According to DFT (r2SCAN), Ti₄BiSb₃ (R3, no. 146) has a volume of 20 Å³/atom.
At the DFT (r2SCAN) level, Bi on the Ga site (site 1 of 3) in FeGa (R3̄m, no. 166) (substituted fraction x = 1/13) shows a density of states within about 0.4 eV of the Fermi level of 0.499 states/eV per atom, a spin polarisation near the Fermi level of -56.28 %, a net spin moment of the cell of 29.23 μB and a largest spin moment on one atom of 2.605 μB.
According to DFT (r2SCAN), Sr on the Y site in CaYIn₆ (P4/mmm, no. 123) (substituted fraction x = 1/4) has a lattice constant a of 4.676 Å, a lattice constant c of 9.323 Å, a mean distance from the doped site to its 12 nearest neighbours of 3.345 Å and a change in volume per atom of 1.559 %.
At the OFR2 level, Pd on the Cu site in CuAuSn (I4/mmm, no. 139) (substituted fraction x = 1/10) shows a density of states within about 0.4 eV of the Fermi level of 0.319 states/eV per atom.
At the DFT (r2SCAN) level, Ba3Sr2Ca (Cmmm) shows a volume of 58 Å³/atom.
At the HSEsol level, BaTeSe2 (P4mm) shows a density of states within about 0.4 eV of the Fermi level of 0.171 states/eV per atom.
At the BEEF-vdW level, the (110) surface of TiMnRhGe (F-43m) (10.5 Å film) shows a work function of 4.6 eV.
At the DFT (r2SCAN) level, V₂MoSi(110) surface (Ama2, no. 40) (thickness t = 5.8 Å) shows a work function of 4.1 eV.
At the DFT (PBEsol) level, a (001) thin film of MgPd₂As (about 8 Å thick, orientation given in the ordered crystal's axes, with indium in place of the outermost magnesium) shows a work function of 4.7 eV.
At the r2SCAN+D3(BJ) level, the neutral Mo vacancy (site 2 of 2) in Ta₂Mo₂S₇Te (P3m1, no. 156) (simulation box of 36 atoms) shows a mean outward shift of the defect site's first shell of neighbours of 0.043 Å and a largest shift of a host atom of 0.329 Å.
According to LAK, Hf₂TaMoNb₂ (Imma, no. 74) has a density of states within about 0.4 eV of the Fermi level of 1.182 states/eV per atom.
According to hybrid DFT (HSE06), ordered Hf₀.₅Zr₁.₅S₃(010) surface (C2/m, no. 12) (thickness t = 16.0 Å) (remark: doubtful: it includes the strain energy of another functional's geometry) has a surface energy of 0.7 J/m2.
According to DFT (r2SCAN), the (001) surface of HfCoSi2 (Cmcm) (13.6 Å film) has a surface energy of 1.7 J/m2.
According to DFT (PBEsol), Mn substituting for V in Ti3VC2 (P63/mmc) (1 in 8) has a spin polarisation near the Fermi level of -1.95 %, a net spin moment of the cell of 2.614 μB and a largest spin moment on one atom of 3.061 μB.
According to HISS, MoPt₄(100) surface (I4/m, no. 87) (thickness t = 12.4 Å) (remark: doubtful: it includes the strain energy of another functional's geometry) has a surface energy of 2.7 J/m2.
According to hybrid DFT (HSE06), Zr₃MnAl₃Si₂ (P6̄2m, no. 189) has a calculated band gap of 0.0 eV.
At the mBEEF level, the (100) surface of V4Ru4Ni5 (I4/m) (13.8 Å film) (remark: doubtful: it includes the strain energy of another functional's geometry) shows a surface energy of 3.0 J/m2.
According to HISS, vanadium on the Nb site in niobium oxytriiodide (C2, no. 5) (substituted fraction x = 1/6) has a calculated widest gap near the Fermi level of 1.460 eV and a calculated gap between filled and empty levels of 1.460 eV.
According to DFT (PBEsol), MoNi₉Al₂ (P4/mmm, no. 123) has a bulk modulus of 220 GPa.
According to PET-OMAD-S (machine-learned potential), K₂Ag₂GeSe₄ (Fddd, no. 70) has a formation energy of -0.6 eV/atom.
At the hybrid DFT (HSE06) level, SrCu₂SiS₄(100) surface (I4̄2m, no. 121) (thickness t = 15.3 Å) shows a calculated smallest direct gap of 2.526 eV. Measurements on bulk SrCu2SiS4 (P31) find a smallest direct gap of 3.4 eV (powder, diffuse reflectance).
At the DFT (PBEsol) level, a two-dimensional crystal of Bi₂Sb₂Te₃Se₃ shows an electron affinity of 4.9 eV.
At the HISS level, palladium tetrafluoride (I4₁md, no. 109) shows a calculated widest gap near the Fermi level of 4.099 eV and a calculated gap between filled and empty levels of 4.099 eV.
At the hybrid DFT (HSE06) level, VCrCl₄I₂ (C2/m, no. 12) (remark: not the ground state; doubtful) shows an electron effective mass of 0.63 m_e.
At the hybrid DFT (HSE06) level, SrMgLaIn(110) surface (F4̄3m, no. 216) (thickness t = 14.0 Å) (remark: doubtful: it includes the strain energy of another functional's geometry) shows a surface energy of 0.6 J/m2.
According to DFT (PBEsol), the neutral Ag vacancy (next to 9 Ag and 3 Se) in Ag₅Se (P6̄2m, no. 189) (simulation box of 36 atoms) has a density of states within about 0.4 eV of the Fermi level of 0.198 states/eV per atom.
According to hybrid DFT (HSE06), Y4ZnC2Bi (P-6m2) has a density of states within about 0.2 eV of the Fermi level of 0.636 states/eV per atom.
According to DFT (PBEsol), RuRh₃(311) surface (Pm3̄m, no. 221) (thickness t = 9.1 Å) has a surface energy of 3.0 J/m2.
According to HSE12s, Fe₃RuZn₁₂ (Amm2, no. 38) (remark: not the ground state) has a magnetic moment of 0.5 μB/atom.
According to hybrid DFT (HSE06), Mg on the Si site in A15 trichromium silicide (substituted fraction x = 1/8) has a density of states within about 0.4 eV of the Fermi level of 0.495 states/eV per atom.
At the TM level, LiSn₇Se₈ (I4/mmm, no. 139) (far configuration) (remark: doubtful: it includes the strain energy of another functional's geometry) shows an interaction energy of the pair (negative for attraction) of 0.192 eV.
At the DFT (r2SCAN) level, a (100) film of Zn2In3 (about 11 Å thick, with Ga for the outermost In) shows a calculated band gap of 0.0 eV.